Computed values

At the PET-OMAD-S (machine-learned potential) level, W₄Zr₅ (I4/mmm) (remark: without LO-TO splitting) shows a top zone-centre optical mode of 202 1/cm.
At the DFT-HSE06 level, IO₆PbSc (P312) shows a computed lowest direct band-gap energy E_dir of 3.556 eV and a hole eff. mass (directional harmonic avg.) of 0.659 m0.
At the DFT-HSE06 level, Ba₃MgO₉Ta₂ (P-3m1) shows an a of 5.773 Å, a lattice constant c of 7.094 Å, a crystallographic density Dx of 7.642 g/cm^3 and a mean nearest-neighbour distance of 2.160 Å. Experiment gives Ba3MgO9Ta2 (P-3m1) a = 5.782, c = 7.067 Å (trigonal) and a density of 7.636 g/cm³ (1:2 ordered hexagonal perovskite, theoretical density from lattice parameters).
At the PBEsol+D3 level, orthorhombic S₂Si (remark: doubtful: it relaxed to a cell whose proportions differ from the given one's by over 8%) shows a computed lowest direct band-gap energy E_dir of 2.785 eV.
According to SCAN+rVV10, AgIn₈ (I4/mmm) (at 2 GPa) has a DOS near EF (about ±0.2 eV) of 0.385 states/eV per atom.
According to DFT-r2SCAN, C15 LaOs₂ has a cell volume per atom of 19 Å3/atom. Experimentally, it has a volume of 19.29 Å³/atom (diffraction).
At the DFT-PBEsol level, NNp (Fm-3m) shows a crystallographic density Dx of 15.12 g/cm^3, a mean nearest-neighbour distance of 2.398 Å, an a of 4.796 Å and an avg. NN distance at the N site (6 neighbors) of 2.398 Å. Experimentally, NNp (Fm-3m) has a density of 14.19 g/cm³ (cubic) and a = 4.897 Å (300 K).
At the GFN1-xTB (tight binding) level, Ti2CN (P3m1) shows a relative energy taking the P-3m1 atomic ordering with 33% unlike-species pairs as zero of -2.429 meV atom⁻¹.
At the PET-OMat-S (machine-learned potential) level, V4CrCo3 (P4/mmm) shows a GH of 70.24 GPa, a Young's modulus (Voigt–Reuss–Hill average) of 188.4 GPa, a c11 of 275.2 GPa, a c12 of 150.8 GPa, a c13 of 164.5 GPa and a c33 of 268.4 GPa.
According to DFT-PBEsol, Ge₃IrSr (I4mm) (under uniaxial strain of +0.75% in the [110] direction) has a DOS near EF (about ±0.2 eV) of 0.335 states/eV per atom, an elastic strain energy of 0.353 meV atom⁻¹ and a uniaxial stress (tension positive) of 0.779 GPa.
At the mBJ+SOC level, ordered In₀.₅Al₀.₅S (I-42d) shows a hole eff. mass (directional harmonic avg.) of 0.690 m0.
According to CHGNet 0.3.0 (machine-learned potential), CuMg₂ (Fm-3m) has a bulk modulus K of 41 GPa.
At the DFT-HSE06 level, Au₂BaHfS₄ (I222) shows an E_form of -1.2 eV per atom.
According to vdW-DF2, AgH₅Rb₄ (R-3m) (remark: doubtful: it includes the strain energy of another functional's geometry) has an E_form of -0.1 eV per atom.
At the DFT-r2SCAN level, CrO₄V (C2/m) (lattice fixed to that of NiVO₄) (remark: doubtful) shows a maximum site-projected spin moment of 2.341 μ_B. Experiment gives unstrained CrO4V (Cmcm) an ordered moment of 2.1 μB (for Cr, 4.2 K).
At the PET-MAD-S 1.6 (machine-learned potential) level, ordered Hf₀.₂₅Ti₀.₇₅Se₂ (C2/m) ((001) in-plane biaxial strain of +0.75%) shows a cell volume per atom of 23 Å3/atom.
At the DFT (LDA) level, C₂HfMg₂V₃ (P3m1) (remark: doubtful: the average over energy may be far from the value at the Fermi level itself, and can even change the other way) shows a DOS near EF (about ±0.2 eV) of 0.754 states/eV per atom.
According to DFT-r2SCAN, ordered Cd₀.₂Zn₀.₈Se₀.₆Te₀.₄ (Cm) ((001) in-plane biaxial strain of +1.6%) has a computed lowest direct band-gap energy E_dir of 1.252 eV.
At the r2SCAN+rVV10 level, C8H32B6CrO2 (P21/c) (at 4.5 GPa) (remark: not the ground state; doubtful: the run may have ended in a false, metastable or unconverged electronic or spin state) shows a hole eff. mass (directional harmonic avg.) of 7.719 m0 and a maximum site-projected spin moment of 1.591 μ_B.
According to DFT-HSE06, InNi₄Zr (F-43m) has a DOS near EF (about ±0.2 eV) of 0.554 states/eV per atom.
According to DFT-r2SCAN, O₁₂PbSnSr₈ (R-3) (uniaxially strained by +2% along [11-20], zero transverse strain) has a strong optical absorption onset E_onset at 10 μm⁻¹ of 3.478 eV, a R(589 nm) of 11.75 %, a refractive index at 589 nm of 2.043, an extinction coefficient at 589 nm of 0.000, a refractive index at 193 nm of 1.967 and an extinction coefficient at 193 nm of 0.888.
According to DFT-r2SCAN, AlCdGaSSe₂Te (P1) (remark: doubtful) has a hole eff. mass (directional harmonic avg.) of 0.538 m0.
At the r2SCAN+rVV10 level, HfS₃TaTe (P3m1) shows a cell volume per atom of 23 Å3/atom.
At the DFT-r2SCAN level, BaS₆SnSr₄ (C2/m) shows a cell volume per atom of 28 Å3/atom.